Calculated properties

When ferroelectric LiNbO3 (R3c) is calculated with LAK, the average electron effective mass is 1.31 m_0. We ran GGA-PBE on PbS (lead monosulfide) (P4<sub>2</sub>/mmc, #131) and found that its density of states N(E) averaged over approximately E<sub>F</sub> ± 0.2 eV is 0.621 states/eV per atom and its average v<sub>F</sub> is 3.251 10⁵ m/s. We ran GGA-PBEsol on rhombohedral elemental antimony (P = 0.5 GPa) (remark: doubtful) and found that its density of states N(E) averaged over approximately E<sub>F</sub> ± 0.2 eV is 0.094 states/eV per atom. Experiment gives BAs (F-43m) a density of 5.22 g/cm³ (zincblende, 300 K) and a = 4.777 Å. When cubic BAs (F-43m) is calculated with GGA-PBEsol, the volumetric mass density is 5.232 g/cm3, the mean nearest-neighbor separation is 2.067 Å, the cell parameter a is 4.775 Å and the ⟨d<sub>NN</sub>⟩ (B site, 4-fold coordination) is 2.067 Å. When rock salt sodium bromide is calculated with WC, the reciprocal of the direction-averaged inverse hole effective mass is 0.965 m_0. As measured, BN (hexagonal, P63/mmc) at ambient pressure has a band gap of 6.4 eV (approximate). When w-BN (P63mc) (at 8 GPa) is calculated with GW (G0W0@PBE), the calculated electronic band gap is 6.69 eV. We ran PET-OMat-S (machine-learned potential) on MgGeN<sub>2</sub> (magnesium germanium nitride) (R-3m, #166) and found that its bulk modulus is 189 GPa. When CsBr (CsCl structure, Pm-3m) at ambient pressure is measured, the C11 is 31 GPa (single crystal, 298 K, adiabatic, ultrasonic). When CsBr (Pm-3m) at ambient pressure is measured, the shear modulus is 8.8 GPa, the Young's modulus is 22 GPa and the C12 is 8.41 GPa (single crystal, 300 K). When CsCl-type caesium bromide (Pm-3m, #221) (P = 4 GPa) is calculated with GGA-PBE, the reciprocal of the direction-averaged inverse hole effective mass is 0.921 m_0, the Hill shear modulus is 14.96 GPa, the Young's modulus (Voigt–Reuss–Hill average) is 38.55 GPa, the elastic modulus C<sub>11</sub> is 47.02 GPa and the elastic modulus C<sub>12</sub> is 22.03 GPa. When LiPd<sub>2</sub>Pb (Fm-3m, #225) is calculated with WC, the density of states N(E) averaged over approximately E<sub>F</sub> ± 0.2 eV is 0.423 states/eV per atom and the average v<sub>F</sub> is 7.945 10⁵ m/s. When GaAl2AsSb2 (Cm) is calculated with PET-MAD-S 1.6 (machine-learned potential) (remark: without LO-TO splitting), the highest-frequency Γ mode without LO–TO splitting is 338 cm⁻¹. When InAlO<sub>3</sub> (R3m, #160) ((0001) biaxial strain, ε = +1.2%) is calculated with r²SCAN (remark: doubtful), the reciprocal of the direction-averaged inverse hole effective mass is 1.643 m_0. When Sb<sub>2</sub>AlP<sub>3</sub> (I-4m2, #119) is calculated with PET-OMat-S (machine-learned potential), the Hill shear modulus is 10.76 GPa, the Young's modulus (Voigt–Reuss–Hill average) is 30.21 GPa, the elastic modulus C<sub>11</sub> is 67.41 GPa, the elastic modulus C<sub>12</sub> is 27.27 GPa, the elastic modulus C<sub>13</sub> is 46.98 GPa and the elastic modulus C<sub>33</sub> is 142.0 GPa. We ran GGA-PBE on half-Heusler TiNiGe and found that its lowest zone-center optical phonon frequency (negative if imaginary) is 235.1 cm⁻¹. In experiments on Mg3Sb2 (P-3m1), a = 4.573, c = 7.229 Å (D5_2) and the density is 3.99 g/cm³. We ran GGA-PBEsol on Mg<sub>3</sub>Sb<sub>2</sub> (trimagnesium diantimonide) (P-3m1, #164) and found that its cell parameter a is 4.555 Å, its lattice constant c is 7.182 Å, its volumetric mass density is 4.071 g/cm3, its mean nearest-neighbor separation is 2.877 Å, its shortest Mg–neighbor distance in the first coordination shell is 2.825 Å and its largest Mg–ligand distance in the first coordination shell is 3.246 Å. When hexagonal Li3P (P63/mmc) (+0.5% biaxial strain in the (11-20) plane) is calculated with PET-OMat-S (machine-learned potential), the strain-induced change in total energy is 0.231 meV/atom and the mean in-plane normal stress in the tension-positive convention is 0.505 GPa. When CaZn<sub>2</sub>Sb<sub>2</sub> (P-3m1, #164) ((0001) biaxial strain, ε = -1%) is calculated with SevenNet-l3i5 (machine-learned potential), the strain-induced change in total energy is 1.174 meV/atom and the mean in-plane normal stress in the tension-positive convention is -0.718 GPa. When calcite (calcium carbonate) (uniaxial [0001] strain of +3%) is calculated with LDA, the calculated minimum vertical band gap is 5.008 eV. When Ba (Im-3m) is measured, the volume is 62.50 Å³/atom (5 K, diffraction). When Ba (elemental barium) (Fm-3m, #225) is calculated with PET-OMAD-S (machine-learned potential), the cell volume per atom is 58.6 Å3/atom. Measurements on NiAl (Pm-3m) find a resistivity of 9.8 μΩ cm (295 K). When NiAl (nickel monoaluminide) (P-6m2, #187) is calculated with r²SCAN, the room-temperature resistivity is 4.6 micro-ohm cm. In experiments on Ag (fcc, Fm-3m), the bulk modulus is 103.6 GPa (298 K). We ran GGA-PBEsol on 4H-metallic silver (initially P63/mmc) and found that its bulk modulus is 118 GPa. We ran PET-OMAD-S (machine-learned potential) on chalcopyrite GaP<sub>0.5</sub>As<sub>0.5</sub> (I-42d, #122) and found that its Hill shear modulus is 41.45 GPa, its Young's modulus (Voigt–Reuss–Hill average) is 104.1 GPa, its elastic modulus C<sub>11</sub> is 107.6 GPa, its elastic modulus C<sub>12</sub> is 52.31 GPa, its elastic modulus C<sub>13</sub> is 52.77 GPa and its elastic modulus C<sub>33</sub> is 108.0 GPa. When rock salt hafnium(IV) carbide (Fm-3m, #225) (P = 8 GPa) is calculated with PBE+SOC, the cell volume per atom is 12.1 Å3/atom. In experiments on AlCu (η2, C2/m), the formation enthalpy is -39.9 kJ/mol, or -0.207 eV/atom. We ran MACE-MPA-0 (machine-learned potential) on AlCu (P3m1, #156) and found that its formation enthalpy is -0.05 eV atom⁻¹. When CdS (P63mc) is measured, the band gap is 2.42 eV (wurtzite, at Γ). When wurtzite cadmium monosulfide is calculated with GGA-PBEsol, the calculated electronic band gap is 1.09 eV.